{"formula": "Sc2Ni6Si", "case": "thin film exposing the (0001) face, about 11 Å thick (on the ordered crystal's own axes), with Pt for the outermost Ni", "xc": "rev-vdW-DF2", "calculated energy gap [eV]": 0.00}
{"formula": "ilmenite-type CaSnO3", "case": "Ru-for-Sn substitution, 1 in 8", "xc": "DFT (PBEsol)", "energy of substitution [eV]": 2.92}
{"formula": "HgTe", "sg": "F-43m", "xc": "DFT-LDA", "reflectance R at λ = 589 nm [%]": 38.47, "refractive index at 589 nm": 3.089, "extinction coefficient at 589 nm": 1.833, "refractive index at 193 nm": 1.182, "extinction coefficient at 193 nm": 2.185, "experimental value": "refractive index = 3.7"}
{"formula": "WMo5Al2", "sg": "P-4m2", "case": "Ti substituting for W, 1 in 4", "xc": "DFT-LDA", "remark": "doubtful: it includes the strain energy of another functional's geometry", "energy of substitution [eV]": -0.64}
{"formula": "In3Al2AsSb4", "sg": "I-4m2, #119", "case": "S-for-As substitution, 1 in 5", "xc": "HSE06 hybrid DFT", "calculated largest energy gap near the Fermi level [eV]": 0.504, "calculated gap between the highest occupied and lowest unoccupied levels [eV]": 0.000}
{"formula": "CdZn3Te4(010) surface", "sg": "Cm, #8", "case": "4.4 Å film", "xc": "HSE06 hybrid DFT", "CBM depth below vacuum [eV]": 2.83}
{"formula": "Sr2MgPt4Ga3", "sg": "P-4m2, #115", "case": "neutral antisite Pt on the Ga sublattice (8-fold site), 40-atom cell", "xc": "DFT (PBEsol)", "average DOS within approximately ±0.4 eV of the Fermi level [states/eV per atom]": 0.429}
{"formula": "Te", "sg": "P212121", "case": "(010) surface, 8.5 Å film", "xc": "DFT (PBEsol)", "CBM depth below vacuum [eV]": 4.30, "experimental value": "Te (P3121): electron affinity = 4.6 eV"}
{"formula": "Sc6Co3AsP2", "sg": "C2, #5", "xc": "r2SCAN meta-GGA", "transverse elastic wave velocity in the polycrystal [km/s]": 3.577, "elastic Debye temperature θD [K]": 463.4}
{"formula": "Hf4CoBi2", "sg": "C2/c, #15", "case": "Ir-for-Co substitution, 1 in 4", "xc": "r2SCAN meta-GGA", "average DOS within approximately ±0.4 eV of the Fermi level [states/eV per atom]": 0.656}
{"formula": "Mo3Si4C7", "sg": "R3m", "case": "Sb substituting for Si (site 2 of 4), 8.33% Sb", "xc": "DFT (PBEsol)", "average DOS within approximately ±0.4 eV of the Fermi level [states/eV per atom]": 0.360}
{"formula": "RuPtAl2", "sg": "P4/mmm, #123", "case": "neutral antisite Pt on the Al sublattice, 32-atom cell, from the pure elements", "xc": "DFT (PBEsol)", "formation enthalpy [eV]": 2.42}
{"formula": "CaIr2B2", "sg": "Fddd, #70", "xc": "SevenNet-0 (machine-learned potential)", "mean atomic volume [Å³ per atom]": 14.9, "experimental value": "volume = 14.59 Å³/atom (diffraction)"}
{"formula": "CdBr2", "sg": "P63mc", "case": "sheet, 1 layer", "xc": "r2SCAN+D4", "remark": "doubtful", "orientationally averaged effective hole mass (harmonic average) [m_0]": 0.986}
{"formula": "BaIr2BP", "sg": "I4mm, #107", "case": "Al-for-B substitution, 1 in 5", "xc": "vdW-DF-C09", "average DOS within approximately ±0.4 eV of the Fermi level [states/eV per atom]": 0.286}
{"formula": "RbK2Bi", "sg": "Fm-3m, #225", "case": "neutral antisite Rb on the K sublattice, 32-atom cell, from the pure elements", "xc": "HSE06 hybrid DFT", "remark": "doubtful: it includes the strain energy of another functional's geometry", "formation enthalpy [eV]": 0.13}
{"formula": "Mg2Hf2CuAgZn2", "sg": "P-4m2, #115", "xc": "DFT (PBEsol)", "mean atomic volume [Å³ per atom]": 16.8}
{"formula": "pyrite-type RuO2", "case": "Nb-for-Ru substitution, 1 in 8", "xc": "DFT-LDA", "average DOS within approximately ±0.4 eV of the Fermi level [states/eV per atom]": 0.591}
{"formula": "Cd3Hg2S2Te3", "sg": "Cm, #8", "xc": "PET-OMat-S (machine-learned potential)", "lowest optical-branch frequency at the BZ center (negative for an imaginary mode) [cm⁻¹]": 21.29}
{"formula": "Ga8P3As3Sb2", "sg": "Amm2, #38", "case": "neutral As-site vacancy (site 1 of 2), 32-atom cell, from the pure elements", "xc": "DFT (PBEsol)", "formation enthalpy [eV]": 2.49}
{"formula": "D022 VAl3", "sg": "I4/mmm, #139", "case": "Y-for-vanadium substitution, 1 in 9", "xc": "r2SCAN meta-GGA", "energy of substitution [eV]": 1.42}
{"formula": "Sr4Nb3O10", "sg": "I4/mmm, #139", "case": "Ba-for-Sr substitution (9-fold site), 1 in 8", "xc": "r2SCAN meta-GGA", "energy of substitution [eV]": 0.24}
{"formula": "La3CSb", "sg": "Pm-3m, #221", "xc": "WC", "average DOS within approximately ±0.4 eV of the Fermi level [states/eV per atom]": 0.749}
{"formula": "Ba2Pt3ZnSi4", "sg": "P-4m2", "case": "neutral Zn-on-Pt antisite (5-fold site), 30-atom cell, from the pure elements", "xc": "DFT-LDA", "remark": "doubtful: it includes the strain energy of another functional's geometry", "formation enthalpy [eV]": 1.66}